At the DFT-r2SCAN level, trigonal Pt$_{7}$Yb$_{2}$Rb$_{2}$ (space group P$\bar{3}$m1, trigonal) shows a volume of 23.0 Å³ per atom. According to r2SCAN+D4, 4H-AgI has a volume of 32.4 Å³ per atom. In experiments on AgI (P6mm), the volume is 34.45 Å³/atom (diffraction). At the r2SCAN+DMFT on the frontier bands at 600 K, paramagnetic level, monoclinic CrScF$_{5}$ (space group C2/c, monoclinic) (bands: r2scan, kelvin: 600) shows a calculated electronic gap of the paramagnetic phase from dynamical mean-field theory applied to the frontier bands of 8.2 eV, a screened local moment along a single axis in paramagnetic frontier-band DMFT of 4 μB and an instantaneous local moment √⟨m_z²⟩ from DMFT for the frontier bands of 4 μB. At the optB86b-vdW level, hexagonal SnCuSc (space group P6$_{3}$mc, hexagonal) shows a volume of 18.9 Å³ per atom. At the DFT-r2SCAN level, triclinic Cs$_{3}$V$_{2}$O$_{5}$F$_{5}$ (space group P$\bar{1}$, triclinic) shows an enthalpy of formation of -2.65 eV per atom. According to DFT-r2SCAN, monoclinic NaBe$_{2}$BO$_{3}$F$_{2}$ (space group C2, monoclinic) has a calculated density of 2.51 g cm⁻³ and a cohesive energy per atom of 5.77 eV per atom. At the DFT-HSE06 level, GeSbI2 (space group P-3m1) shows a calculated lowest direct bandgap of 1.32 eV. According to r2SCAN+rVV10, orthorhombic HgIBr (space group Pna2$_{1}$, orthorhombic) has an enthalpy of formation of -0.41 eV per atom. According to DFT-PBEsol, hexagonal Rh$_{6}$ThAs$_{4}$ (space group P$\bar{6}$m2, hexagonal) has a magnetization M of 0.00 Bohr magnetons per atom. According to DFT-r2SCAN, CePt3B (space group P4mm) has a volume of 16.4 Å³ per atom. According to r2SCAN+U, monoclinic FeCaO$_{2}$Cl (space group C2/m, monoclinic) has a volume of 16.3 Å³ per atom. In the lab, FeCaO2Cl (C2/m) shows a volume of 16.21 Å³/atom (diffraction). According to DFT-PBE, tetragonal ZrLi$_{2}$Cs$_{2}$Te$_{4}$ (space group P4$_{2}$/mcm, tetragonal) has an enthalpy of formation of -1.07 eV per atom. According to DFT-r2SCAN, rhombohedral Ti$_{2}$MgO$_{2}$ (space group R$\bar{3}$m, rhombohedral) has an enthalpy of formation of -2.33 eV per atom. According to r2SCAN+U, hexagonal FeCsGeO$_{4}$ (space group P6$_{3}$, hexagonal) has a maximum local magnetic moment of 3.80 μB, a magnetic polarization J of 0.00 T and a lowest energy among non-FM spin configurations, referenced to FM of -14 meV per magnetic atom. At the r2SCAN+U level, NaCoF4 (space group Fdd2) shows a volume of 12.2 Å³ per atom. According to r2SCAN+D4, rhombohedral GePH$_{6}$Cl (space group R3m, rhombohedral) has a calculated density of 1.65 g cm⁻³ and a signed distance to the hull of all other phases (positive above) of 71 meV/atom. At the DFT-r2SCAN level, tetragonal SrNa$_{2}$P$_{4}$O$_{12}$ (space group I$\bar{4}$, tetragonal) shows a calculated density of 2.92 g cm⁻³, a signed distance to the hull of all other phases (positive above) of 40 meV/atom and a cohesive energy per atom of 5.25 eV per atom. At the r2SCAN+D4 level, triclinic AuI$_{2}$Br (space group P$\bar{1}$, triclinic) shows a calculated density of 6.18 g cm⁻³. According to DFT-PBE, defect chalcopyrite CdAl2Se4 (space group I-4) has a volume of 26.8 Å³ per atom. Experimentally, it has a volume of 25.20 Å³/atom (diffraction). According to DFT-PBE, tetragonal Bi$_{2}$NiZr$_{4}$ (space group I4/mcm, tetragonal) has an elastic shear modulus of 38 GPa and a Young's modulus of 98 GPa. At the r2SCAN+rVV10 level, monoclinic CrMn$_{2}$NaO$_{6}$ (space group C2/m, monoclinic) (remark: the magnetic order is undecided) shows a maximum local magnetic moment of 2.48 μB, a magnetic polarization J of 0.31 T and a lowest energy among non-FM spin configurations, referenced to FM of -10 meV per magnetic atom. According to DFT-PBE, hexagonal YLa$_{2}$Se$_{3}$Cl$_{3}$ (space group P$\bar{6}$2m, hexagonal) has a magnetization M of 0.00 Bohr magnetons per atom. At the DFT-HSE06 level, trigonal SnMg$_{2}$F$_{6}$ (space group P$\bar{3}$1m, trigonal) shows a magnetization M of 0.00 Bohr magnetons per atom. According to DFT-PBE, rhombohedral Hf$_{2}$AsI$_{2}$ (space group R$\bar{3}$m, rhombohedral) has a magnetization M of 0.00 Bohr magnetons per atom.